Calculated properties

We ran HSE on SnNa<sub>2</sub>STe<sub>2</sub> (P3m1, #156) and found that its elastic constant C11 is 32.83 GPa, its elastic constant C12 is 38.47 GPa, its elastic constant C13 is 18.19 GPa, its elastic constant C33 is 52.08 GPa and its elastic constant C44 is 15.74 GPa.

When MgCuP (P4/nmm) is calculated with LDA, the energy of formation is -0.5 eV/atom.

When TaLaSrBaO<sub>6</sub> (Cm, #8) is calculated with r²SCAN+D3(BJ) (remark: doubtful: the cell and its end members may not have kept one structure), the energy of mixing from Ba2LaTaO6 and Sr2LaTaO6 in the C2/m structure is 5.639 meV/atom.

We ran GGA-PBEsol on AlPt<sub>2</sub>Sr (R-3m, #166) and found that its density of states within about 0.2 eV of the Fermi level is 0.374 states/eV per atom, its mean Fermi velocity is 6.241 10⁵ m/s, its shear modulus (Hill average) is 32.85 GPa, its Young's modulus (Hill average) is 85.63 GPa, its elastic constant C11 is 142.2 GPa and its elastic constant C12 is 56.37 GPa.

We ran HSE on Pt<sub>2</sub>ZrMgSr (I-4m2, #119) and found that its calculated band gap is 0.0 eV.

When WMoLiCs<sub>3</sub>O<sub>8</sub> (P3m1, #156) is calculated with AM05, the energy of formation is -2.3 eV/atom.

When Li3Tl (Fm-3m) (+1% biaxial strain in the (111) plane) is calculated with HISS, the volume is 19 Å³/atom. Measurements on unstrained Li3Tl (Fm-3m) find a volume of 18.55 Å³/atom (diffraction).

We ran LDA on AlPt<sub>2</sub>HfCa (I-4m2, #119) (remark: doubtful: it includes the strain energy of another functional's geometry) and found that its energy of formation is -0.9 eV/atom.